Simulation summary

| compound | space group | theory | estimated Stokes shift of Ce³⁺ [eV] | estimated width of each of Ce³⁺'s two emission bands at 300 K [meV] |
|---|---|---|---|---|
| Sr2AlO3F | P4/nmm, tetragonal | an estimate of Ce³⁺'s light (r2SCAN+U ΔSCF and a learned potential's force constants) | 0.32 | 228 |
| Ca3Ga2Si3O12 | Ia-3d | an estimate of Ce³⁺'s light (PBEsol ΔSCF and a learned potential's force constants) | 0.21 | 195 |